Simulation summary

At the GFN1-xTB (tight binding) level, zinc-blende SnGe shows a V/N of 28.3 Å³ per atom.

At the GGA-PBE level, Al8P3As2Sb3 (space group No. 156) shows a ρ_calc of 3.444 g/cc, an average nearest-neighbor distance of 2.482 Å, an a-axis lattice constant of 4.112 Å, a c-axis length of 27.14 Å and an average distance from the Al site to its 4 nearest neighbors of 2.530 Å.

According to PET-OMat-S (machine-learned potential), WTaO4 (space group No. 109) (remark: doubtful: it relaxed to a cell whose proportions differ from the given one's by over 8%) has a lowest zone-center optical phonon frequency (negative if imaginary) of 89.03 cm⁻¹.

At the GGA-PBE level, iron monoboride (space group No. 62) (spin polarization neglected) (remark: doubtful: it includes the strain energy of another functional's geometry) shows an E − EFM (reference started ferromagnetic) of 147.7 meV per Fe atom.

According to GGA-PBEsol, Ti2ScYO7 (space group No. 5) (under uniaxial strain of +2% in the [100] direction, other dimensions fixed) has an orientationally averaged effective hole mass (harmonic average) of 1.732 mₑ, a ΔE vs. the undeformed cell of 3.597 meV per atom and a uniaxial normal stress (compression negative) of 4.460 GPa.

At the GGA-PBE level, Al2TaTi (space group No. 123) shows a density of states within about 0.2 eV of the Fermi energy of 0.624 states/eV per atom and a mean magnitude of the group velocity on the Fermi surface of 4.729 10⁵ m/s.

According to SevenNet-l3i5 (machine-learned potential), Mg6BSi2 (space group No. 189) has a C44 of 27.20 GPa, a ν (Hill average) of 0.311, a longitudinal sound velocity vl (polycrystalline) of 6.640 km s⁻¹, a transverse elastic wave velocity in the polycrystal of 3.476 km s⁻¹ and an elastic Debye temperature θD of 441.9 K.

According to GGA-PBE, MoMnTaP3 (space group No. 146) has a ρ × λ (directional average) of 15.39 10⁻¹⁶ Ω m², a ρ0λ within the basal plane of 19.39 10⁻¹⁶ Ω m² and a ρλ product along [001] of 10.89 10⁻¹⁶ Ω m².

According to MACE-MPA-0 (machine-learned potential), Zr2HfSiO8 (space group No. 25) (remark: without LO-TO splitting) has a highest optical phonon frequency at Γ of 712 cm⁻¹.

When HfO2 (P21/c) at ambient pressure is measured, the volume is 11.53 Å³/atom (diffraction). At the GGA-PBEsol level, hafnia (space group No. 137) (12 GPa) shows a V/N of 10.4 Å³ per atom.

At the GGA-PBE level, trigonal Te (space group P3121) shows a lowest zone-center optical phonon frequency (negative if imaginary) of 82.14 cm⁻¹.

At the MACE-MPA-0 (machine-learned potential) level, Zn3Sb2P4 (space group No. 215) shows a bulk elastic modulus of 53 GPa.